First-principles data

| Compound | Symmetry | Case | Method | Remark | Result | measured |
|---|---|---|---|---|---|---|
| GaBAsSb | R3m | external pressure of 1 GPa | GGA-PBE | - | ρ_calc 5.756 g cm⁻³; average nearest-neighbor distance 2.269 Å; average distance from the B site to its 4 nearest neighbors 2.104 Å | - |
| ordered Sn0.75Si0.25C | P-43m | (001) in-plane biaxial strain of +0.5% | GGA-PBE | - | hole effective mass (harmonic mean over directions) 0.504 m_0 | - |
| TaW2MoN4 | P3m1 | - | PET-OMAD-S (machine-learned potential) | - | VRH shear modulus G 57.33 GPa; Hill-averaged Young's modulus 160.4 GPa; second-order elastic constant C11 298.1 GPa; second-order elastic constant C12 192.0 GPa; second-order elastic constant C13 257.3 GPa; second-order elastic constant C33 569.2 GPa | - |
| TaVSe5 | I4mm | external pressure of 4 GPa | GGA-PBEsol | - | V/N 32.8 Å³ per atom | - |
| Ba3SnTa2O9 | P6_3/mmc | - | HSE06@PBE | - | computed electronic band gap 3.22 eV | - |
| Hg3AsSe4I | P6_3mc | external pressure of 1.5 GPa | HSE06@PBE | - | computed electronic band gap 1.90 eV | Hg3AsSe4I (P63mc): optical gap = 2.13 eV (taken as an indirect gap, at an unstated temperature, from a Tauc plot of absorption, on a single crystal) |
| HfTe2 | P-3m1 | - | PBE+D3(BJ) | doubtful | ab-plane unscreened plasma frequency 3.277 eV | - |
| A15 Zr3Sn | Pm-3n | - | vdW-DF | - | DOS within ~0.2 eV of EF 1.387 states/eV per atom | - |
| K2BiNbO6 | Fm-3m | - | GGA-PBE | - | ρ_calc 5.634 g cm⁻³; average nearest-neighbor distance 2.193 Å; a-axis lattice constant 8.249 Å; average distance from the Bi site to its 6 nearest neighbors 2.130 Å | - |
| zinc blende GaP | F-43m | (001) in-plane biaxial strain of -2% | PET-OMat-S (machine-learned potential) | - | V/N 20.4 Å³ per atom | unstrained GaP (F-43m): volume = 20.24 Å³/atom (diffraction) |
| CdMn3Se4 | P3m1 | (0001) in-plane biaxial strain of +1.6% | MACE-MPA-0 (machine-learned potential) | - | energy difference ΔE with respect to the unstrained lattice 3.031 meV atom⁻¹; mean in-plane stress (negative in compression) 1.096 GPa | - |
| Sc3GaO6 | R3 | +3% biaxial strain in the (11-20) plane, other dimensions held | r²SCAN | - | conduction-band effective mass 1.69 m_0 | - |
| ordered Mg0.25Cd0.25Zn0.5O | Pm | (100) in-plane biaxial strain of +2% | PET-OMat-S (machine-learned potential) | - | energy difference ΔE with respect to the unstrained lattice 2.963 meV atom⁻¹; mean in-plane stress (negative in compression) 1.679 GPa | - |
| WMoSe4 | - | sheet | SCAN | - | EA 3.89 eV | - |
| CoPd2Au2Cu | Pm | (001) in-plane biaxial strain of +1% | GGA-PBEsol | - | net magnetic moment μ 0.38 μB per atom | - |
| A15 V3Ga | - | nonmagnetic calculation | GGA-PBEsol | - | computed electronic band gap 0.00 eV | V3Ga (β, Cr3Si type, Pm-3n): band gap = 0 eV (a metal, no gap) |